Computed values

formula	space group	system	measured	theory	remark	result
Fe2IrAu5	P4/mmm, tetragonal	-	-	DFT-PBEsol	-	phonon-limited resistivity at 300 K along the best direction 16.67 μΩ cm; size of the mean spin polarisation of a current that phonons alone scatter 0.00 %; largest spin polarisation along any direction of a current that phonons alone scatter 0.00 %
GaCrF6	R-3	-	-	r2SCAN+U	-	shear modulus 48 GPa; Young's modulus 105 GPa
Na2AlTaO5(010) slab	Cc, monoclinic	-	-	DFT (r2SCAN)	-	surface energy 1.3 J/m2
La3MgBi5	P6_3/mcm, hexagonal	-	-	DFT (r2SCAN)	-	net magnetic moment 0.0 μB/atom
NaLiC12	P6/mmm	-	-	DFT (r2SCAN)	-	shear modulus 111 GPa; Young's modulus 267 GPa
La6AgIn3Se14	P3, trigonal	-	-	DFT (r2SCAN)	-	volume 27 Å³/atom
Ca2Ni9Al8	R-3m, rhombohedral	-	-	DFT (r2SCAN)	-	net magnetic moment 0.0 μB/atom
MgIn4Se6	P-3m1	-	-	HSE06+D3	-	volume 27 Å³/atom
YMnCo4(10-10) slab	P6_3mc, hexagonal	-	-	DFT (r2SCAN)	-	surface energy 1.8 J/m2
manganous fluoride	Fm-3m, cubic	-	MnF2 (P42/mnm): ordered moment = 5.12 μB (for Mn, neutron powder diffraction)	DFT (r2SCAN)	-	largest atomic moment 4.37 μB; magnetisation 0.00 T; lead of parallel spins over the best other order -13 meV per magnetic atom
Ac3ThBi4	R-3m	-	-	r2SCAN with the coupling to phonons	-	Sommerfeld coefficient γ in r2SCAN 7.54 mJ/(mol K²)
Y2PaRh2	C2/c, monoclinic	-	-	isotropic Eliashberg theory in r2SCAN	-	superconducting temperature by isotropic Eliashberg theory in r2SCAN 3.4 K
KBaSb(331) slab	F-43m, cubic	-	-	DFT (r2SCAN)	-	surface energy 0.4 J/m2
chalcopyrite BeSnP2	-	-	-	DFT (r2SCAN)	-	volume 20 Å³/atom
hafnium(III) nitride	P6_3/mmc, hexagonal	-	HfN (Fm-3m): volume = 11.53 Å³/atom (diffraction)	DFT (r2SCAN)	-	volume 12 Å³/atom
K8Ba7Cu8O15	Pm, monoclinic	-	-	r2SCAN+U	-	density 4.50 g/cm³; energy above competing phases 9 meV/atom
ordered Mg0.75Zn0.25O	Pm-3m, cubic	temperature: 300	-	Boltzmann equation in PET-MAD, on a structure that the potential relaxed and DFT didn't	-	mean lattice thermal conductivity at 300 K by the Boltzmann equation in a learned potential 19.29 W/(m K); lattice thermal conductivity in its best direction at 300 K by the Boltzmann equation in a learned potential 19.29 W/(m K); lattice thermal conductivity in its worst direction at 300 K by the Boltzmann equation in a learned potential 19.29 W/(m K); ratio of the best direction's lattice thermal conductivity to the worst's at 300 K by the Boltzmann equation in a learned potential 1.00; mean lattice thermal conductivity with one isotope of each element at 300 K by the Boltzmann equation in a learned potential 20.03 W/(m K); mean width of the phonons, as a share of their frequency, at 300 K by the Boltzmann equation in a learned potential 1.68 %
TmOBr	P4/nmm, tetragonal	-	-	hybrid DFT (HSE06)	4f levels left out	computed band gap 5.7 eV
Ag2ZnGeTe4	Pc, monoclinic	temperature: 300	-	Boltzmann equation in r2SCAN+rVV10	-	mean lattice thermal conductivity at 300 K by the Boltzmann equation in r2SCAN 0.90 W/(m K); lattice thermal conductivity in its worst direction at 300 K by the Boltzmann equation in r2SCAN 0.85 W/(m K); ratio of the best direction's lattice thermal conductivity to the worst's at 300 K by the Boltzmann equation in r2SCAN 1.14; mean width of the phonons, as a share of their frequency, at 300 K by the Boltzmann equation in r2SCAN 4.22 %; share of the lattice thermal conductivity that is tunnelling between modes at 300 K by the Boltzmann equation in r2SCAN 11.64 %
Ag2GeTe3	Cmc2_1, orthorhombic	temperature: 600, bands: hse06, carriers: holes, doping: 19	-	r2SCAN's bands fitted to HSE06's (with spin-orbit coupling)	-	band gap of the bands used, in HSE06 with spin-orbit coupling 0.44 eV
Ba3Al7Si16	P-43n	-	-	DFT (r2SCAN)	-	reflectance at 58.4 nm by TDDFT 2.9 %; reflectance at 30.4 nm by TDDFT 0.21 %; depth of absorption at 58.4 nm by TDDFT 32.2 nm; depth of absorption at 30.4 nm by TDDFT 177.1 nm
MgCd3Si4P8	P1, triclinic	-	-	HSEsol	-	computed band gap 2.3 eV
Lu3GaN(310) slab	Pm-3m, cubic	-	-	DFT (r2SCAN)	-	work function 3.2 eV
Hf3Be2C4	R-3m	-	-	DFT (r2SCAN)	-	volume 11 Å³/atom
Al2SeO6	Pnnm, orthorhombic	-	-	hybrid DFT (HSE06)	-	computed band gap 4.8 eV
delafossite YCuO2	R-3m, rhombohedral	temperature: 300	-	DFT (r2SCAN)	-	lattice thermal conductivity in its best direction at 300 K by the Boltzmann equation in r2SCAN 23.56 W/(m K); mean lattice thermal conductivity with one isotope of each element at 300 K by the Boltzmann equation in r2SCAN 20.50 W/(m K); share of the heat-carrying phonons' scattering that is by four-phonon collisions at 300 K by the Boltzmann equation in r2SCAN 16.2 %; free path beyond which half of the heat is carried at 300 K by the Boltzmann equation in r2SCAN 130.1 nm; lattice thermal conductivity along a at 300 K by the Boltzmann equation in r2SCAN 18.50 W/(m K); lattice thermal conductivity along b at 300 K by the Boltzmann equation in r2SCAN 18.50 W/(m K)
Sr2Hf7O16	R-3, rhombohedral	-	-	DFT (r2SCAN)	-	density 8.92 g/cm³; energy above competing phases 4 meV/atom; cohesive energy 7.48 eV/atom
B2O3	Aea2	temperature: 300	B2O3 (amorphous): thermal conductivity = 0.52 W/(m K) (298 K, hot-wire)	Boltzmann equation in r2SCAN	-	mean lattice thermal conductivity in r2SCAN at 300 K 60.5 W/(m K); lattice thermal conductivity in its worst direction at 300 K by the Boltzmann equation in r2SCAN 55.00 W/(m K); ratio of the best direction's lattice thermal conductivity to the worst's at 300 K by the Boltzmann equation in r2SCAN 1.16; mean width of the phonons, as a share of their frequency, at 300 K by the Boltzmann equation in r2SCAN 0.57 %; share of the lattice thermal conductivity that is tunnelling between modes at 300 K by the Boltzmann equation in r2SCAN 0.66 %
TiP2O6S	Fdd2, orthorhombic	-	-	hybrid DFT (HSE06)	-	computed band gap 3.4 eV
Fe7Ga5Al19	R3, rhombohedral	temperature: 300	-	DFT (r2SCAN)	-	lattice thermal conductivity along c at 300 K by the Boltzmann equation in r2SCAN 1.20 W/(m K)
Lu2Th3Sn3B	P6_3/mcm, hexagonal	spin-orbit: if heavy	-	the Boltzmann equation for a metal (on r2SCAN's electron-phonon coupling, with PBEsol's spin-orbit correction)	-	phonon-limited resistivity at 300 K 112.40 μΩ cm; phonon-limited resistivity at 300 K along the best direction in r2SCAN, with any correction for spin-orbit coupling 58.33 μΩ cm; ratio of the highest to the lowest resistivity by direction in r2SCAN, with any correction for spin-orbit coupling 3.59; mean free path of electrons at 300 K 3.3 nm; Drude lifetime of the electrons at 300 K in r2SCAN, with any correction for spin-orbit coupling 11.1 fs; resistivity at 300 K of a square wire 8 nm wide in r2SCAN, with any correction for spin-orbit coupling 71.5 μΩ cm
LaOS	Cmce, orthorhombic	temperature: 300	-	Boltzmann equation in PET-MAD, on a structure that the potential relaxed and DFT didn't	-	mean lattice thermal conductivity at 300 K by the Boltzmann equation in a learned potential 7.32 W/(m K); lattice thermal conductivity in its best direction at 300 K by the Boltzmann equation in a learned potential 8.53 W/(m K); lattice thermal conductivity in its worst direction at 300 K by the Boltzmann equation in a learned potential 5.10 W/(m K); ratio of the best direction's lattice thermal conductivity to the worst's at 300 K by the Boltzmann equation in a learned potential 1.67; mean lattice thermal conductivity with one isotope of each element at 300 K by the Boltzmann equation in a learned potential 7.34 W/(m K); mean width of the phonons, as a share of their frequency, at 300 K by the Boltzmann equation in a learned potential 1.91 %